Calculations on Rh<sub>3</sub>Pt<sub>4</sub>As<sub>4</sub>P<sub>10</sub> (P2<sub>1</sub>/c) with r2SCAN meta-GGA yield a magnetic moment per atom of 0.00 Bohr magnetons per atom. With r2SCAN+rVV10, we obtain for CsTa8Si8N20 (P-6m2) an area-weighted mean surface energy from the Wulff construction of 0.78 J m-2, an area fraction of the dominant facet family in the Wulff shape of 78 %, a flatness of the Wulff construction of 6.53, an elongation ratio of the Wulff shape of 1, an ECS sphericity of 0.54 and an energy of formation for a particle 5 nanometres in size of -1.186 eV/atom. With r2SCAN+U, we obtain for Na2CuV2O8 (P21) an E<sub>form</sub> of -1.82 eV/atom. With a search for surface states (r2SCAN), we obtain for Ga<sub>2</sub>Ge<sub>2</sub>O<sub>7</sub> (C2/c) (remark: may differ on a face or cut of like energy) a calculated total extent of surface states into the band gap of 0.37 eV, a calculated energy by which filled surface states extend into the bandgap of 0.27 eV and a calculated extension of empty surface states into the gap from the conduction band edge of 0.10 eV. With DD-RSH-CAM, we obtain for V<sub>2</sub>O<sub>5</sub> (C2/m) a calculated bandgap difference (lowest direct − fundamental, DD-RSH-CAM) of 0.17 eV. Calculations on Mn<sub>2</sub>Ga<sub>5</sub> (P4/mbm) with r2SCAN meta-GGA yield a volume per atom of 14.8 Å^3/atom. When Mn2Ga5 (P4/mbm) is measured, the volume is 15.19 Å³/atom (293 K, diffraction). Calculations on normal spinel Fe<sub>2</sub>TiO<sub>4</sub> (ion: H, by: interstitial, directions: 3) with a learned potential (on structures that it relaxed and DFT didn't) yield a ML-potential 3D percolation barrier for interstitial H migration of 0.11 eV. With r2SCAN meta-GGA, we obtain for SrLaIr<sub>4</sub> (R-3m) a volume per atom of 19.1 Å^3/atom. With r2SCAN meta-GGA, we obtain for Cu8HfTa7O24 (P2) (remark: the magnetic order is undecided) a max. atomic moment of 0.14 μ_B, a magnetisation μ<sub>0M</sub> of 0.02 T and a magnitude of the spin polarisation of the Fermi-level density of states of 100 %. With r2SCAN+rVV10, we obtain for the (01-11) facet of KLa<sub>2</sub>AsSe<sub>2</sub> (P-3m1) an E<sub>surf</sub> of 0.71 J m-2. With r2SCAN meta-GGA, we obtain for GeSiS3 (P1) a volume per atom of 26.0 Å^3/atom. With r2SCAN meta-GGA, we obtain for the (001) surface of Ba2HfTaO6 (P4/mmm) an E<sub>surf</sub> of 1.17 J m-2. Calculations on Hf<sub>2</sub>Tl<sub>3</sub>BBi<sub>2</sub> (P-3m1) with r2SCAN+rVV10 yield a volume per atom of 25.3 Å^3/atom. Calculations on CuCd<sub>2</sub>AlTe<sub>4</sub> (I-42m) with r2SCAN meta-GGA yield a r2SCAN electronic dielectric constant of 8.11. With r2SCAN meta-GGA, we obtain for HfTeS (Pnma) a density of 8.79 g/cm³, a decomposition energy (negative if stable) of 232 meV atom⁻¹ and an E<sub>coh</sub> of 5.03 eV/atom. Calculations on Ba<sub>2</sub>AgBiO<sub>6</sub> (Fm-3m) with r2SCAN meta-GGA yield a density of 7.61 g/cm³, a decomposition energy (negative if stable) of 45 meV atom⁻¹, an E<sub>coh</sub> of 4.28 eV/atom and an electronic density of states at the Fermi level N(E<sub>F</sub>) of 0.25 per eV per atom.